{"compound": "rhombohedral Mo2O11SbTa", "space_group": "R3m", "method": "PBE+D3(BJ)", "enthalpy of formation [eV atom⁻¹]": -2.00}
{"compound": "monoclinic zirconium(IV) oxide", "system": "-1% biaxial strain parallel to (001)", "method": "PBEsol", "theoretical band gap [eV]": 3.63, "observed": "unstrained ZrO2 (P21/c): band gap 5.5 eV"}
{"compound": "In5Al2PAs6", "space_group": "Imm2", "method": "PBEsol", "enthalpy of formation [eV atom⁻¹]": -0.25}
{"compound": "Au3Ag3Sn2", "space_group": "Pmm2", "method": "PBEsol", "average volume per atom [Å³/atom]": 18.8}
{"compound": "PbZnTe2", "space_group": "R-3m", "method": "WC", "density of states within about 0.2 eV of the Fermi energy [states/eV per atom]": 0.194, "average electron speed at the Fermi level [10⁵ m/s]": 5.655}
{"compound": "cubic Fe4LuTb", "space_group": "F-43m", "method": "PET-OMat-S (machine-learned potential)", "longitudinal wave speed cL in a polycrystal [km s⁻¹]": 3.659, "polycrystalline transverse sound velocity [km s⁻¹]": 2.105, "Debye temperature derived from elastic moduli [K]": 278.5}
{"compound": "tetragonal Hf2O8SiZr", "space_group": "I-4m2", "method": "PBE0@PBE", "theoretical band gap [eV]": 6.74}
{"compound": "CuAu-I ordered As2GaIn", "method": "PBE", "average volume per atom [Å³/atom]": 26.6}
{"compound": "hcp metallic silver", "method": "PBE", "average volume per atom [Å³/atom]": 17.9, "observed": "volume 17.81 Å³/atom (diffraction)"}
{"compound": "Cl4LiSc", "system": "isolated sheet", "method": "SevenNet-l3i5 (machine-learned potential)", "lowest zone-center optical phonon frequency (negative if imaginary) [cm-1]": 88.27}
{"compound": "Bi5SbSeTe8", "system": "isolated sheet, +0.75% uniaxial strain along the shortest lattice vector", "method": "PBEsol", "theoretical minimum direct energy gap [eV]": 1.036}
{"compound": "tetragonal Co2Fe3Ni", "space_group": "P4/mmm", "system": "under uniaxial strain of +3% in the [001] direction, other dimensions fixed", "method": "PBE", "remark": "doubtful: the average over energy may be far from the value at the Fermi level itself, and can even change the other way", "density of states within about 0.2 eV of the Fermi energy [states/eV per atom]": 1.037, "electron spin polarization in an energy window around EF [%]": -72.55}
{"compound": "tetragonal MgO2Zn", "space_group": "P4/mmm", "system": "-0.75% biaxial strain parallel to (100)", "method": "PBE", "remark": "without LO-TO splitting", "highest phonon wavenumber at q = 0 (without LO–TO splitting) [cm-1]": 497}
{"compound": "beta-trilithium vanadate", "system": "pressure: 3 GPa", "method": "PBEsol", "a [Å]": 6.231, "unit-cell parameter b [Å]": 5.362, "unit cell dimension c [Å]": 4.827, "ρ_calc [g/cm3]": 2.796, "mean nearest-neighbor separation [Å]": 1.792, "shortest V–X distance (X in the first shell) [Å]": 1.709, "observed": "Li3VO4 (Pmn21): a = 6.326, b = 5.446, c = 4.947 Å (diffraction, on the paper's own axes)"}
{"compound": "tetragonal MoO6W", "space_group": "P4/n", "system": "+1.2% biaxial strain parallel to (001)", "method": "PET-MAD-S 1.6 (machine-learned potential)", "average volume per atom [Å³/atom]": 13.9}
{"compound": "In2AlP2As", "space_group": "P3m1", "method": "PET-OMAD-S (machine-learned potential)", "enthalpy of formation [eV atom⁻¹]": -0.28}
{"compound": "monoclinic GeP8Si5", "space_group": "Pm", "method": "PBEsol", "density of states within about 0.4 eV of the Fermi energy [states/eV per atom]": 0.141}
{"compound": "CuBS2", "space_group": "I-42d", "method": "GW (G0W0@PBEsol)", "theoretical band gap [eV]": 2.41, "observed": "band gap 3.61 eV (powder, UV-Vis diffuse reflectance)"}
{"compound": "cubic Br6CdCs2Pb", "space_group": "Fm-3m", "method": "PBE+D3(BJ)", "average volume per atom [Å³/atom]": 37.9}
{"compound": "monoclinic GeSSe", "space_group": "Cc", "method": "LDA", "remark": "doubtful: it includes the strain energy of another functional's geometry", "energy relative to the I212121 ordering [meV per atom]": 0.537}
{"compound": "tetragonal AlBa2PSe6", "space_group": "P4/mmm", "method": "PET-OMat-S (machine-learned potential)", "lowest zone-center optical phonon frequency (negative if imaginary) [cm-1]": -310.1}
{"compound": "monoclinic As3In8Sb5", "space_group": "Pm", "method": "PET-OMat-S (machine-learned potential)", "remark": "without LO-TO splitting", "highest phonon wavenumber at q = 0 (without LO–TO splitting) [cm-1]": 196}
{"compound": "orthorhombic Cr2Ge6Ti", "space_group": "C222", "system": "-4.5% biaxial strain in (001), no Poisson relaxation", "method": "PBEsol", "density of states within about 0.2 eV of the Fermi energy [states/eV per atom]": 0.360, "electron spin polarization in an energy window around EF [%]": -18.74, "max. atomic spin moment ms [μB]": 0.978}
{"compound": "4H-stannic sulfide", "space_group": "P63mc", "method": "PBE+D3(BJ)", "average volume per atom [Å³/atom]": 22.6}